{"formula": "LuTaO4", "sg": "P2/c", "xc": "r²SCAN", "average volume per atom [Å³ per atom]": 14.2, "expt.": "volume = 11.92 Å³/atom (diffraction)"}
{"formula": "NaCa2Fe3O9", "sg": "P-3c1", "xc": "r²SCAN", "average volume per atom [Å³ per atom]": 10.2}
{"formula": "Cs4PdPb4", "sg": "P4_2/n", "xc": "HSE06", "calculated band-gap energy [eV]": 0.77}
{"formula": "RbNiO3", "sg": "P6_3/mmc", "xc": "r2SCAN+U", "largest atomic magnetic moment [μ_B]": 0.29, "saturation magnetization [T]": 0.15, "absolute value of the spin polarization at E_F [%]": 100, "energy advantage of parallel spin alignment over the best alternative arrangement [meV per magnetic atom]": 5}